Computed values

According to MS-B86bl, RbCuScF6 (P312) (on the lattice of RbCuAlF6) has a theoretical bandgap energy of 0.0 eV.
At the r²SCANh level, chalcopyrite ZnGeAs<sub>2</sub> shows a theoretical bandgap energy of 1.1 eV. In experiments on it, the band gap is 1.15 eV.